GeSi in Cm (+2.4% uniaxial deformation along [010]) was studied in GGA-PBEsol, where its V/N equals 21.7 Å3/atom. 4H-SZn in P6₃mc (under biaxial strain of -0.8% in the (0001) plane) was studied in GGA-PBE, where its V/N equals 20.0 Å3/atom. In the lab, unstrained SZn (4-layer polytype, P63mc) shows a volume of 19.81 Å³/atom (diffraction). Within GGA-PBEsol, cubic NNb is found to have a V/N of 10.7 Å3/atom. Experiment gives it a volume of 10.47 Å³/atom (diffraction). CoPtCu2 in Pmmm was studied in SevenNet-0 (machine-learned potential) (remark: doubtful: it relaxed to a cell whose proportions differ from the given one's by over 8%), where its V/N equals 13.0 Å3/atom.